DFT results

With PBEsol, we obtain for a sheet of LiBr an average in-plane Young's modulus of the sheet of 9.41 N/m.

With PBE, we obtain for Ruddlesden–Popper bilayer strontium ruthenate [I4/mmm, no. 139] (-1.5% biaxial strain parallel to (100)) a length of lattice vector c of 20.17 angstrom, a crystallographic density Dx of 6.064 g cm⁻³, a mean nearest-neighbor separation of 2.113 angstrom, a shortest O–X distance (X in the first shell) of 1.956 angstrom, a largest O–ligand distance in the first coordination shell of 2.003 angstrom and a strain along the (100) plane normal of 0.854 %. When unstrained Sr3Ru2O7 (I4/mmm) is measured, a = 3.89, c = 20.552 Å (diffraction).

Calculations on silver chromium disulfide [C2/m, no. 12] (+2.4% biaxial strain parallel to (001)) with AM05 yield a total magnetic moment per atom of 0.00 Bohr magnetons per atom.

Calculations on NaCrMn3O8 [P-1, no. 2] with PBE yield a maximum site-projected spin moment of 2.908 μ_B.